Calculated properties

Formula, Symmetry, System, Functional, Remark, Result, expt.
GeS, R3m, -, GW (G₀W₀@PBE), -, calculated bandgap 0.68 eV, "GeS (Pnma): band gap 1.59 eV (single crystal, room-temperature absorption)"
löllingite-type RuAs2(100) surface, -, 13.6 Å thin film, DFT-r2SCAN, -, vacuum work function 4.87 eV, -
Ti2IrPtSi4, Pm, "Zr substituting for Ti (site 2 of 2), 1 in 8", DFT-PBEsol, -, substitution energy 0.05 eV, -
Cu4Zn, I4/m, "gold substitutional on zinc, with 25% gold", DFT-PBE, -, "near-Fermi-level density of states (DOS, window half-width ≈ 0.4 eV) 0.292 states/eV per atom", -
face-centered cubic Cs(110) surface, -, 8.1 Å thin film, DFT-PBEsol, -, calculated bandgap 0.00 eV, "bulk Cs (phase not stated): band gap 0 eV (metallic, no gap)"
IrCoGeSi, -, "(100) film, about 14 Å thick (on the ordered crystal's own axes), with Ta for the outermost Ge", DFT-PBE, -, nearest-neighbor distance averaged over all atoms 2.393 angstrom; vertical distance between the top and bottom atoms 12.66 angstrom; shortest interatomic distance between a substituted site and the remainder of the film 2.420 angstrom, -
molybdenite (MoS2), P6_3/mmc, with +1.5% equibiaxial strain applied parallel to (0001), PBE+D3(BJ), -, a-axis length 3.195 angstrom; c lattice constant 12.01 angstrom, "unstrained MoS2 (hexagonal MoS2 type, P63/mmc): a = 3.16, c = 12.295 Å"
InBP2, P-4m2, -, HSE06@PBE, -, calculated largest spacing between adjacent energy levels near the Fermi level 0.775 eV; calculated E_gap (HOMO-LUMO) 0.775 eV, -
rock-salt SrTe(110) surface, Fm-3m, 11.7 Å thin film, PET-OMat-S (machine-learned potential), -, surface energy 0.57 J/m^2, -
YAl3N4, Cmmm, -, DFT-PBE, -, bulk elastic modulus 209 GPa, -
H4NBr, P-43m, "(110) surface, 14.0 Å film", PBE0@PBE, -, CBM depth below vacuum 1.13 eV, -
Ba3PbTi4O12, I4mm, -, MACE-MPA-0 (machine-learned potential), -, formation enthalpy -3.04 eV per atom, -
α-cristobalite-like CO2(100) surface, P4_12_12, 4.1 Å thin film, DFT-PBE, -, calculated minimum direct band gap 4.844 eV, -
Bi2InSbTe6, Cm, "sheet, 1 layer", PBE+D3(BJ), doubtful, ionization potential (IP) 5.05 eV, -
Ta2NbSb, Ama2, -, WC, doubtful: it includes the strain energy of another functional's geometry, excess enthalpy over a mechanical mixture of Pm-3n Nb3Sb and Pm-3n Ta3Sb 0.080 meV/atom, -
Ga2AlInO6, R3, -, PBE0@PBE, -, calculated bandgap 4.72 eV, -
CaSn3SeS3, P4/mmm, -, DFT-PBEsol, -, crystallographic density D_x 4.914 g/cm^3; nearest-neighbor distance averaged over all atoms 2.888 angstrom; a-axis length 5.782 angstrom; c lattice constant 5.776 angstrom; mean interatomic distance between selenium and its 6 nearest neighbouring atoms 2.890 angstrom; mean interatomic distance between sulfur and its 6 nearest neighbouring atoms 2.890 angstrom, -
GeSi5, Cmc2_1, "neutral silicon vacancy (site 2 of 5), 36 atoms/cell", DFT (LDA), "doubtful: the moment doesn't fit the electron count, so bands are partly filled on this k-mesh", cell spin magnetic moment 0.642 μB; largest atomic spin magnetic moment 0.426 μB, -
Cr3Ge2, P-6m2, -, rVV10, -, "near-Fermi-level density of states (DOS, window half-width ≈ 0.4 eV) 0.798 states/eV per atom", -
TiNbRu4Al2, R-3m, "(10-10) surface, 3.7 Å film", DFT-PBE, doubtful: it includes the strain energy of another functional's geometry, surface energy 2.65 J/m^2, -
alpha-BiFeO3, -, "tin substitutional on bismuth, 1-in-6 replacement", DFT-PBEsol, doubtful, cell spin magnetic moment 0.007 μB; largest atomic spin magnetic moment 3.634 μB, -
NaLi6Sc, R-3m, "(10-10) surface, 7.2 Å film", PET-OMat-S (machine-learned potential), -, surface energy 0.42 J/m^2, -
Ti2NbAl3, P-3m1, "(10-10) surface, 3.9 Å film", DFT-PBEsol, -, "near-Fermi-level density of states (DOS, window half-width ≈ 0.2 eV) 1.060 states/eV per atom", -
Ca3Au(100) surface, Pnma, 3.9 Å thin film, DFT-PBEsol, -, surface energy 0.60 J/m^2, -
SnGeSe4, P2/m, "neutral selenium-on-germanium antisite defect, in-plane biaxial strain of +1.5%, (100) orientation (parent hexagonal {0001}), 24-atom simulation cell, elemental phases as reference", PBE+D3(BJ), -, defect formation enthalpy ΔH_f 0.71 eV, -
ZnSe, -, "(10-10)-oriented slab, roughly 10 Å in thickness, outermost Se sites occupied by Te", DFT-PBEsol, -, CBM depth below vacuum 3.75 eV, -
HfC, I4/mmm, "neutral interstitial oxygen, -0.8% biaxial strain in the (001) plane, 32-atom supercell", DFT-PBE, -, maximum host-atom displacement Δr_max 0.199 angstrom, -
In3GaP4, P-43m, -, PET-MAD-S 1.6+D3(BJ) (machine-learned potential), -, volume 23.9 Å³ per atom, -
TiTaSi4(110) surface, F222, 4.1 Å thin film, DFT-PBE, -, "near-Fermi-level density of states (DOS, window half-width ≈ 0.2 eV) 0.704 states/eV per atom", -
SbSeI, Pnma, -, r2SCAN+rVV10, doubtful: it includes the strain energy of another functional's geometry, formation enthalpy -0.49 eV per atom, "formation enthalpy -77.31 kJ/mol (powder, 298 K, electromotive force)"
zinc-blende CdS, -, -, DFT (LDA), -, volume 24.1 Å³ per atom, volume 24.81 Å³/atom (diffraction)
MgHgS2, P-4m2, "aluminum substitutional on mercury, 1-in-8 replacement", DFT-PBE, -, "a-axis length 4.156 angstrom; c lattice constant 5.725 angstrom; ⟨d_NN⟩ (dopant site, 4-fold coordination) 2.306 angstrom; lattice volume change on a per-atom basis -0.592 %", -